At the PBEsol+D3 level, HgMgGe₂P₄ (I4̄, tetragonal) (under uniaxial strain of +2.4% in the [001] direction, other dimensions fixed) shows a computed bandgap energy of 1.0 eV.

According to HSE06 hybrid DFT, Au₃PTe₂S₂ (Pc, monoclinic) (keeping the Ag₃PTe₂S₂ lattice) has a computed bandgap energy of 1.1 eV.

According to HSE06 hybrid DFT, Rh₂CoFe₅ (I4/mmm, tetragonal) (biaxial ε_∥ = -1.5%, (001) plane) has a computed bandgap energy of 0.0 eV.

At the WC level, GaMoO₂ (R3̄m, rhombohedral) shows a computed bandgap energy of 0.0 eV.

According to LDA (VWN), LiNbFeSn (F-43m) (-0.5% biaxial strain in the (001) plane) has a computed bandgap energy of 0.6 eV.

As measured, MgMoO4 (C2/m) has an optical gap of 4.97 eV (the energy at which the edge's Urbach tails converge, from 100 to 500 K, by optical absorption, on a single crystal). At the vdW-DF2 level, MgMoO4 (P4/nbm) shows a computed bandgap energy of 1.9 eV.

At the HSEsol level, AlW₄GeC₂ (P6̄m2, hexagonal) shows a computed bandgap energy of 0.0 eV.

At the HSE06 hybrid DFT level, GeAs₂Te₄ (R3̄m, rhombohedral) (-2% uniaxial deformation along [112̄0]) shows a computed bandgap energy of 0.3 eV.

At the PBEsol+DMFT level, Mn2Ga5 (P4/mbm) (-3% biaxial strain in the (001) plane) shows a computed bandgap energy of 0.0 eV.

As measured, unstrained MgSe (zinc blende, F-43m) has a band gap of 4.05 eV (300 K). At the DSH level, zinc-blende MgSe (F-43m) (-3% biaxial strain in the (001) plane) shows a computed bandgap energy of 4.5 eV.

At the HSE06 hybrid DFT level, AlB₄N₅ (I4̄m2, tetragonal) (biaxial ε_∥ = -1.5%, (100) plane) shows a computed bandgap energy of 4.6 eV.

At the HSEsol level, Sc₅Sb₄Se (I4/m, tetragonal) shows a computed bandgap energy of 0.0 eV.

According to HSE06 hybrid DFT, AuNi2InSn4 (P-3m1) (-1% biaxial strain in the (11-20) plane) has a computed bandgap energy of 0.0 eV.

At the r2SCAN meta-GGA level, Cs2CaMg2Te4 (C2/m) shows a computed bandgap energy of 2.7 eV.

According to HSE06 hybrid DFT, InKTe (Cmcm, orthorhombic) has a computed bandgap energy of 0.4 eV.

According to DFT (PBEsol), CaFeTeO6 (P312) (spins 120° spiral) has a computed bandgap energy of 0.0 eV.

At the HISS level, MoKCsBr₆ (F4̄3m, cubic) (keeping the CsKUBr₆ lattice) shows a computed bandgap energy of 0.0 eV.

At the r2SCAN+rVV10 level, Ga₄PAsSb₂ (Amm2, orthorhombic) (P = 0.5 GPa) shows a computed bandgap energy of 0.3 eV.

Measurements on unstrained Ca2Cu6P5 (I4/mmm) find a band gap of 0 eV (a metal, no gap). According to r2SCAN+D3(BJ), Ca2Cu6P5 (I4/mmm) (-0.8% biaxial strain in the (001) plane) has a computed bandgap energy of 0.0 eV.

According to HSE06 hybrid DFT, W₃TaTe₈ (P6̄m2, hexagonal) has a computed bandgap energy of 0.0 eV.

At the HSEsol level, ZrLuSi₂ (Amm2, orthorhombic) (keeping the YLuSi₂ lattice) shows a computed bandgap energy of 0.0 eV.

According to HSE06 hybrid DFT, TaCrSr₂O₆ (P4/mbm, tetragonal) (remark: not the ground state) has a computed bandgap energy of 2.0 eV.

At the DFT-LDA level, Ge10SiC (Cm) (at 2 GPa) shows a computed bandgap energy of 0.0 eV.

According to GW (G₀W₀@r2SCAN), Ga5N3O3 (Pmm2) (on the lattice of Al5N3O3) has a computed bandgap energy of 3.8 eV.

According to r2SCAN meta-GGA, RhIr₅Ta₂ (Amm2, orthorhombic) has a computed bandgap energy of 0.0 eV.

At the HSE06 hybrid DFT level, TiMg₂O₄ (Imma, orthorhombic) (keeping the Mg₂SiO₄ lattice) shows a computed bandgap energy of 5.3 eV.

Measurements on Ba2BiTaO6 (R-3) find a band gap of 3.2 eV (film, 40 nm, optical absorption). At the DFT-LDA level, Ba2BiTaO6 (C2/m) (-4.5% uniaxial strain along [010], other dimensions held) shows a computed bandgap energy of 2.1 eV.

According to r2SCANh, ZrBiLaPbO₆ (R3, rhombohedral) has a computed bandgap energy of 3.9 eV.

At the HSE06 hybrid DFT level, In2Si2O7 (Fd-3m) (-1% biaxial strain in the (001) plane) shows a computed bandgap energy of 3.9 eV.

At the r2SCANh+SOC level, ZrPbSe₃ (Pm3̄m, cubic) shows a computed bandgap energy of 0.2 eV.

According to PBEsol+DMFT, Ga₅FeTa (P4/mmm, tetragonal) (biaxial ε_∥ = -2.25%, (001) plane) has a computed bandgap energy of 0.0 eV.

At the DFT (PBEsol) level, Hg3Mg4S3Te4 (R3m) shows a computed bandgap energy of 0.0 eV.